Computed values

Crystal & Symmetry & Method & Result & experiment \\
\hline
InGaNSb & P3m1 & DFT (LDA) & density of states within about 0.2 eV of the Fermi energy 0.215 states/eV per atom & - \\
B20 MnSi & P213 & DFT-PBE & cell volume per atom 11.5 Å^3/atom & volume 11.84 Å³/atom (diffraction) \\
BaPbSn2O6 & P4/mmm & HSE06@PBE & calculated direct gap E_g,dir 3.592 eV & - \\
ZrSSe & P3m1 & rev-vdW-DF2 & E_f -1.54 eV atom⁻¹ & - \\